At the PBEsol level, La2MnCoSi2 (P-4m2, #115) (+2.4% uniaxial strain along [110]) shows an average DOS within approximately ±0.2 eV of the Fermi level of 0.884 states/eV per atom and an energy relative to the unstrained structure of 6.169 meV per atom. According to r2SCAN, HfWTi2O8 (Imm2, #44) (-2.4% uniaxial strain along [010]) has a maximum local spin moment of 1.168 Bohr magnetons, an energy relative to the unstrained structure of 7.809 meV per atom and a stress along the uniaxial loading direction (positive for tension) of -9.152 GPa. At the r2SCAN+rVV10 level, AlB3Sb2P2 (Pmm2, #25) shows an average DOS within approximately ±0.2 eV of the Fermi level of 0.176 states/eV per atom. According to optB88-vdW, BaMg2P2 (P-3m1) (remark: doubtful: the cell isn't fully relaxed) has a mean atomic volume of 25.2 Å3/atom. According to PBEsol, InAl5P6 (Pmm2, #25) has a wavenumber of the lowest-lying optical phonon at the Brillouin zone centre (negative if imaginary) of 66.06 cm-1. At the PET-OMat-S (machine-learned potential) level, Pr2RuFeSi2 (P-4m2) shows a mean atomic volume of 20.3 Å3/atom. At the PET-OMAD-S+D3(BJ) (machine-learned potential) level, CsRbSr2Cl6 (Amm2) (-0.5% biaxial strain in the (001) plane) shows a mean atomic volume of 30.4 Å3/atom. According to rev-vdW-DF2, Mn2P2S3Se3 (Cm, #8) (-1% biaxial strain in the (001) plane) has a lattice parameter a of 6.103 angstrom, a b of 10.58 angstrom, a lattice constant c of 6.902 angstrom, a D_calc of 3.940 g/cc, a mean nearest-neighbor separation of 2.197 angstrom and a shortest P nearest-neighbour distance of 2.045 angstrom. According to PBE, ScSn2NbO6 (P4/mmm, #123) (remark: doubtful) has a harmonic average of the effective mass of holes over crystal directions of 0.400 m_0. At the PBEsol level, K2Au2Zr2PN3 (Fmm2, #42) shows a D_calc of 5.076 g/cc, a mean nearest-neighbor separation of 2.197 angstrom, a lattice parameter a of 7.037 angstrom, a b of 8.441 angstrom, a lattice constant c of 16.03 angstrom and an average of the 2 shortest interatomic distances from the K site of 2.694 angstrom. At the PBEsol level, GaAs shows a lattice parameter a of 5.690 angstrom, a D_calc of 5.214 g/cc, a mean nearest-neighbor separation of 2.464 angstrom and a smallest separation between any gallium atom and another atom of 2.464 angstrom. As measured, GaAs (F-43m) has a = 5.65 Å (unstrained) and a density of 5.32 g/cm³ (semi-insulating). At the PET-MAD-S 1.6 (machine-learned potential) level, Ag2TaNbO6 (R3, #146) (+1.5% biaxial strain in the (0001) plane) shows a mean atomic volume of 12.3 Å3/atom. At the PBEsol level, Hg4S2TeSe (P-4m2, #115) (+1.2% biaxial strain in the (110) plane) shows a lattice parameter a of 4.317 angstrom, a lattice constant c of 24.64 angstrom, a D_calc of 7.763 g/cc, a mean nearest-neighbor separation of 2.618 angstrom, a shortest Te nearest-neighbour distance of 2.790 angstrom and a first-shell Te bond distance (max.) of 2.793 angstrom. At the PBEsol level, NbSiC2 (P3m1, #156) (+1.5% uniaxial strain along [1-100]) shows an average DOS within approximately ±0.2 eV of the Fermi level of 0.226 states/eV per atom, an energy relative to the unstrained structure of 2.349 meV per atom and a stress along the uniaxial loading direction (positive for tension) of 4.237 GPa. At the PBEsol level, HfTiV2O8 (Cmm2) (+2% biaxial strain in the (010) plane, other dimensions held) shows an average DOS within approximately ±0.4 eV of the Fermi level of 0.371 states/eV per atom, a spin polarisation in the vicinity of the Fermi level of 91.51 %, a maximum local spin moment of 1.092 Bohr magnetons, an energy relative to the unstrained structure of 14.62 meV per atom and a ⟨σ∥⟩ (tension positive) of 10.94 GPa. According to PBE, wurtzite CdTe has a mean atomic volume of 36.4 Å3/atom. When CdTe (F-43m) is measured, the volume is 34.01 Å³/atom (diffraction). According to PBEsol, lacunar spinel Mo4GaSe8 (+1.6% biaxial strain in the (001) plane) has an energy relative to the unstrained structure of 3.897 meV per atom and a ⟨σ∥⟩ (tension positive) of 2.053 GPa. At the PBEsol level, Ni4B3 (C2/c, #15) (+1% biaxial strain in the (001) plane) shows an average DOS within approximately ±0.4 eV of the Fermi level of 0.422 states/eV per atom. According to HSE06@PBE, trigonal Ge2Bi2Te5 (-1.5% biaxial strain in the (0001) plane) has a calculated Eg of 0.92 eV. At the PBEsol level, GeSi5N8 (Pm, #6) (+1.5% biaxial strain in the (010) plane) shows a calculated minimum direct band gap of 3.862 eV. According to LDA, BaPb3 (R-3m) (+1% uniaxial strain along [0001]) has a mean atomic volume of 31.5 Å3/atom. At the PBE0 level, α-quartz GeO2 (P3221) shows a calculated minimum direct band gap of 5.926 eV. Experimentally, GeO2 (P3221) has a band gap of 6.6 eV (hexagonal, quartz type). At the PBE level, HgZnTe2 (P3m1) shows a mean atomic volume of 33.1 Å3/atom. At the SCAN level, PdGe (F-43m) (remark: doubtful: it includes the strain energy of another functional's geometry) shows a heat of formation of -0.06 eV/atom. According to PBEsol, RuRh (R-3m, #166) (-2.25% biaxial strain in the (11-20) plane, other dimensions held) (remark: doubtful: the average over energy may be far from the value at the Fermi level itself, and can even change the other way) has an average DOS within approximately ±0.2 eV of the Fermi level of 0.969 states/eV per atom. According to PBE0, wurtzite CdS (P6_3mc, #186) has a calculated Eg of 2.87 eV. In experiments on it, the band gap is 2.4 eV (greenockite). At the CHGNet 0.3.0 (machine-learned potential) level, BaSrTi2O6 (Fm-3m, #225) (+1.5% uniaxial strain along [111]) shows a wavenumber of the lowest-lying optical phonon at the Brillouin zone centre (negative if imaginary) of -211.7 cm-1. According to GLLB-SC, SiO2 (Ima2, #46) (remark: doubtful) has a harmonic average of the effective mass of holes over crystal directions of 4.455 m_0. At the HSE06@PBE level, WSeS (P-3m1, #164) (+2.4% uniaxial strain along [1-100]) shows a calculated Eg of 1.17 eV. In the lab, WSeS (P3m1) shows an optical gap of 1.84 eV (film, 1 layer, photoluminescence band centre). According to PBE, a sheet of SnGeS4 has a CBM depth below vacuum of 5.44 eV. At the revPBE level, a sheet of Fe2SeTe shows an E_vac − EF of 4.29 eV. According to PBE, Cd2ZnSeTe2 (P3m1, #156) (+1.5% biaxial strain in the (0001) plane) has a harmonic average of the effective mass of holes over crystal directions of 0.175 m_0, an energy relative to the unstrained structure of 3.103 meV per atom and a ⟨σ∥⟩ (tension positive) of 1.054 GPa.